{"compound": "RuIrNi3Al5", "space_group": "P4mm", "method": "rMS-RPBEl", "density of electronic states g(E) within roughly 0.2 eV on either side of the Fermi level [states/eV per atom]": 0.433}
{"compound": "C6H5I2N", "space_group": "P212121", "system": "+1% biaxial strain in the (010) plane", "method": "r²SCAN+D3(BJ)-ATM", "volume [Å³/atom]": 15, "observed": "unstrained C6H5I2N (P212121): volume 14.58 Å³/atom (200 K, diffraction)"}
{"compound": "Pd5Mn2Sb", "space_group": "I4/mmm", "method": "vdW-DF-cx", "remark": "not the ground state", "net spin moment [μ_B/atom]": 1.1}
{"compound": "Ca3LaSe4", "space_group": "Cmmm", "method": "DFT (PBEsol)", "volume [Å³/atom]": 26}
{"compound": "AlB4N3P2", "space_group": "R3m", "method": "evGW@r²SCAN", "energy at which optical absorption first reaches 10 per micrometre [eV]": 5.381, "R at 589 nm [%]": 18.15, "n(589 nm)": 2.484, "imaginary part of the refractive index at 589 nm": 0.000, "n(193 nm)": 3.396, "imaginary part of the refractive index at 193 nm": 0.663}
{"compound": "Zr2VAl3", "space_group": "R-3m", "system": "spins alternating (10-11) planes", "method": "HSE06 hybrid DFT", "net spin moment [μ_B/atom]": 0.0}
{"compound": "Nb5Mo", "space_group": "P-3m1", "method": "MACE-MPA-0 (machine-learned potential)", "formation enthalpy [eV/atom]": 0.0}
{"compound": "Ag2HgGeSe4", "space_group": "Pmn21", "method": "mBEEF", "remark": "doubtful: so small a gap may close between the k-points", "50th-percentile optical transition energy [eV]": 3.717}